Simulation summary

- PtSn3S8 (space group #166), -0.8% (0001) biaxial strain: PBEsol a-axis lattice constant 7.248 Å, c-axis lattice parameter 17.60 Å, crystallographic density D_x 5.026 g/cm3, mean nearest-neighbor separation 2.459 Å, shortest Pt–neighbor distance in the first coordination shell 2.384 Å, maximum first-shell bond length around platinum 2.384 Å
- Ru4Rh (space group #166): PBEsol calculated E_gap 0.00 eV
- InTlP2 (space group #160), +1% (11-20) biaxial strain: MACE-MPA-0+D3(BJ) (machine-learned potential) strain energy per atom 1.637 meV per atom, average in-plane stress (σ_xx + σ_yy)/2 (tensile > 0) 0.996 GPa
- rocksalt magnesium sulphide, under 2.5 GPa: PET-OMAD-S (machine-learned potential) atomic volume 16.8 Å3/atom [experiment: MgS (Fm-3m) at ambient pressure: volume = 17.61 Å³/atom (diffraction)]
- cubic double perovskite BYNO, -4.5% strain applied along the [111] axis: PBEsol (remark: doubtful) directional harmonic mean hole mass ⟨1/m_h*⟩⁻¹ 1.351 m_e
- B2 TiCu (space group Pm-3m): PBE density of states within about 0.2 eV of the Fermi energy 1.860 states/eV per atom, avg. Fermi velocity v_F 2.022 10⁵ m/s
- W4S5Se3 (space group #6), 35% unlike-species pairs, Pm ordering: GW (G₀W₀@PBE) calculated E_gap 1.22 eV
- AlGa2In2Sb5 (space group #44), -3% (001) biaxial strain: PBE+D3(BJ) average in-plane stress (σ_xx + σ_yy)/2 (tensile > 0) -2.360 GPa
- YInN2 (space group R-3m): PET-OMAD-S (machine-learned potential) elastic constant C44 71.96 GPa, ν_H 0.284, polycrystalline P-wave velocity 6.216 km/s, aggregate shear-wave velocity V_S 3.413 km/s, Debye temperature from elastic constants 477.4 K
- Hf (hafnium) (space group #191): r²SCAN (remark: doubtful: it includes the strain energy of another functional's geometry) E − E_hcp 17.25 meV per atom
- ZnMgO2 (space group #115), +1.5% (001) biaxial strain: rigid-ion Morse (force field) strain energy per atom 1.016 meV per atom, average in-plane stress (σ_xx + σ_yy)/2 (tensile > 0) 0.867 GPa
- PtSnSe4 (space group #164), -0.5% (0001) biaxial strain: rVV10 relative change in the (0001) interplanar spacing 0.843 %
- TaTi (space group #65), -1.6% strain applied along the [100] axis: EAM (force field) strain energy per atom 0.931 meV per atom, uniaxial stress (+ tensile, − compressive) -1.020 GPa
- SnSi5C6 (space group #156): MACE-MPA-0 (machine-learned potential) B_0 198 GPa
- ZnB2I8 (space group P-3m1): LDA calculated smallest direct gap 0.396 eV
- dyscrasite (Ag3Sb) (space group #25), -1% strain applied along the [001] axis: LDA density of states within about 0.2 eV of the Fermi energy 0.292 states/eV per atom, avg. Fermi velocity v_F 9.255 10⁵ m/s
- BiLiH6 (space group #148): AM05 B_0 10 GPa
- Al2Cu2Ag2Au3 (space group #156): MACE-MPA-0 (machine-learned potential) (remark: without LO-TO splitting) highest-frequency Γ mode without LO–TO splitting 225 cm-1
- spinel Ti2LiO4, +4.5% (001) biaxial strain: PBE crystallographic density D_x 3.528 g/cm3, mean nearest-neighbor separation 2.004 Å, shortest O–neighbor distance in the first coordination shell 1.993 Å, maximum first-shell bond length around oxygen 2.074 Å, relative change in the (001) interplanar spacing -4.388 %
- Sb2SeTe2 (space group #12): PBEsol+D3(BJ) (remark: doubtful: it includes the strain energy of another functional's geometry) formation energy from the elements -0.10 eV atom⁻¹
- AlPtRhFe (space group #47): MACE-MPA-0 (machine-learned potential) atomic volume 14.0 Å3/atom
- CuRh2O4 (space group Fd-3m), +1% biaxial strain in the (001) plane, other dimensions held: PBEsol net magnetization 0.11 μB per atom
- WMo3S8 (space group Pmm2), -1% biaxial strain in the (010) plane: GFN1-xTB (tight binding) (remark: doubtful: it relaxed to a cell whose proportions differ from the given one's by over 8%) directional harmonic mean hole mass ⟨1/m_h*⟩⁻¹ 1.015 m_e, strain energy per atom 2.231 meV per atom, average in-plane stress (σ_xx + σ_yy)/2 (tensile > 0) -2.074 GPa
- zincblende gallium(III) nitride, +1.2% (001) biaxial strain: GFN1-xTB (tight binding) strain energy per atom 1.716 meV per atom, average in-plane stress (σ_xx + σ_yy)/2 (tensile > 0) 1.745 GPa
- Ge3SiO8 (space group #148): PBEsol (remark: without LO-TO splitting) highest-frequency Γ mode without LO–TO splitting 737 cm-1
- GeSi5N8 (space group Pm), +1.6% uniaxial strain along [100]: HSE06@PBE calculated E_gap 5.41 eV
- SnTiBa2O6 (space group #225), +2.25% biaxial strain in (110), no Poisson relaxation: PET-OMAD-S (machine-learned potential) strain energy per atom 15.15 meV per atom, average in-plane stress (σ_xx + σ_yy)/2 (tensile > 0) 7.670 GPa
- Ru3Cu (space group Pmm2): PBEsol density of states within about 0.2 eV of the Fermi energy 1.146 states/eV per atom, avg. Fermi velocity v_F 2.964 10⁵ m/s, polycrystalline shear modulus in the Voigt-Reuss-Hill approximation 119.4 GPa, polycrystalline Young's modulus (Hill) 315.8 GPa, ν_H 0.322, polycrystalline P-wave velocity 6.226 km/s
- NbAlCr2S6 (space group #146): HSE06 calculated E_gap 0.00 eV
- GeSi2N4 (space group #6), -1.6% strain applied along the [001] axis: HSE06@PBE calculated E_gap 5.24 eV
- hexagonal hafnium diboride, under 16 GPa: PBEsol atomic volume 9.2 Å3/atom [experiment: HfB2 (P6/mmm) at ambient pressure: volume = 9.90 Å³/atom (diffraction)]
- hexagonal tungsten disilicide (space group #180), -1.5% (0001) biaxial strain: MACE-MPA-0+D3(BJ) (machine-learned potential) (remark: without LO-TO splitting) highest-frequency Γ mode without LO–TO splitting 451 cm-1 [experiment: WSi2 (I4/mmm): highest zone-centre phonon = 450 cm⁻¹ (film, Raman scattering)]